Computed values

Calculations on Ra2Sc2O5 (space group #55) with r2SCAN yield a density of 6.98 g/cm³, an energy above competing phases of 22 meV/atom and a cohesive energy of 6.12 eV/atom.

Calculations on the (111) surface of Sr2Ag2Al (space group Fdd2) with r2SCAN (remark: on the SrAg side of (111), with the saddle 0.04 eV below the gas) yield a barrier to splitting gaseous NH3 in r2SCAN of 0.00 eV.

With r2SCAN, we obtain for Ti2NbMo2 (space group #166) (remark: the magnetic order is undecided) a largest atomic moment of 0.13 μB, a magnetisation of 0.04 T, a size of the spin polarisation at Fermi level of 2 % and a lead of parallel spins over the best other order of 1 meV per magnetic atom.

With r²SCAN+rVV10, we obtain for chalcopyrite AgGaS2 a shear modulus of 18 GPa and a Young's modulus of 50 GPa. As measured, it has a shear modulus of 19 GPa and a Young's modulus of 52 GPa.

With r2SCAN, we obtain for HoPd2Al3 (space group #191) a bulk modulus of 126 GPa.

Calculations on beta-TeO3 with HSE06 yield a calculated least direct gap of 3.05 eV and a calculated band gap with spin-orbit coupling of 3.03 eV. Experimentally, it has a band gap of 3.25 eV (VF3-type rhombohedral (phase I, beta-TeO3), powder).

Calculations on ZrV2Se4 (space group Cm) with r2SCAN yield a net magnetic moment of 0.00 μB/atom.

With r2SCAN, we obtain for Tb2TiAl9 (space group P4/mmm) a root-mean-square Fermi velocity of 7.71 10⁵ m/s, a plasma frequency along a of 4.98 eV, a plasma frequency along b of 4.98 eV and a plasma frequency along c of 4.68 eV.

Calculations on Ba2PtAu (space group #38) with r2SCAN yield a shear modulus of 17 GPa and a Young's modulus of 45 GPa.

With r²SCAN+rVV10, we obtain for InGe (space group #216) a volume of 28.6 Å³/atom.

With r2SCAN, we obtain for Ba2LaCu4O8 (space group Cmmm) a density of 6.32 g/cm³, a cohesive energy of 4.96 eV/atom and a states at Fermi level of 0.142 per eV per atom.

Calculations on OsCd8Ge7P16 (space group #82) with r²SCANh yield a calculated band gap of 0.83 eV.

With r²SCAN+rVV10, we obtain for the (100) surface of HfTeO5 (space group Cc) (remark: may be polar) a surface energy of 1.54 J/m2.

Calculations on ordered GaSe0.5S0.5 (space group #164) with HSE06 yield a calculated band gap of 2.06 eV.

Calculations on a (110)-oriented Ta8Zn surface (space group #139) with r2SCAN yield a surface energy of 2.41 J/m2.

Calculations on Sr2BeO3 (space group C2/c) with r2SCAN yield a net magnetic moment of 0.00 μB/atom.

With r2SCAN, we obtain for CaPdZn (space group #62) a bulk modulus of 72 GPa.

With r2SCAN, we obtain for the (101) surface of Hf2Ga2Al (space group Fdd2) a surface energy of 1.91 J/m2.

With an optimally tuned hybrid with spin-orbit coupling, we obtain for chalcopyrite CuGaTe2 (space group I-42d) a calculated band gap of 1.22 eV. In the lab, it shows a band gap of 1.23 eV (chalcopyrite).

With r2SCAN, we obtain for a (103)-oriented ZrNi5B2 surface (space group #71) (remark: on (103), with the saddle 0.43 eV below the gas) a barrier to splitting gaseous NH3 in r2SCAN of 0.00 eV.

With r²SCAN+rVV10, we obtain for ErCoGa (space group #62) a density of 9.50 g/cm³, an energy above competing phases of 11 meV/atom and a states at Fermi level of 0.62 per eV per atom.

With r2SCAN, we obtain for Mn2RhTe6 (space group #14) a largest atomic moment of 4.28 μB, a magnetisation of 0.00 T, a size of the spin polarisation at Fermi level of 0.00 % and a lead of parallel spins over the best other order of -45 meV per magnetic atom.

With r2SCAN, we obtain for a (131)-oriented C49 HfGe2 surface a work function of 4.39 eV.

With r2SCAN, we obtain for the (10-11) surface of La2MgNi9 (space group R3m) a surface energy of 1.57 J/m2.

With r²SCAN+rVV10, we obtain for 1T-CrTe2 (space group #164) a density of 6.54 g/cm³, an energy above competing phases of 18 meV/atom, a cohesive energy of 3.28 eV/atom and a states at Fermi level of 0.43 per eV per atom.

With r²SCAN+rVV10, we obtain for BiSb3Se6 (space group P21/m) a density of 6.13 g/cm³, an energy above competing phases of 23 meV/atom and a cohesive energy of 3.02 eV/atom.

Calculations on a (10-13)-oriented ZrNbN2 surface (space group #194) with r2SCAN yield a work function of 2.96 eV.

Calculations on Pr3P2 (space group #166) with r²SCAN+D4 yield a volume of 29.9 Å³/atom.

Calculations on the (11-20) surface of α-Zr (space group P63/mmc) with r2SCAN yield a work function of 3.07 eV. As measured, Zr (P63/mmc) has a work function of 4.05 eV (photoelectric measurement).

With r²SCAN+rVV10, we obtain for LiCaMgSiN3 (space group C2/m) a bulk modulus of 112 GPa.

With r2SCAN, we obtain for a (10-10)-oriented γ-MoC surface an adsorption energy of O by r2SCAN of -1.23 eV, an adsorption energy of N by r2SCAN of -1.65 eV and an adsorption energy of N less that of O by r2SCAN of -0.421 eV.

With r²SCAN+rVV10, we obtain for Al2BiP (space group #122) a surface energy of the lowest termination of (001) of 0.977 J/m².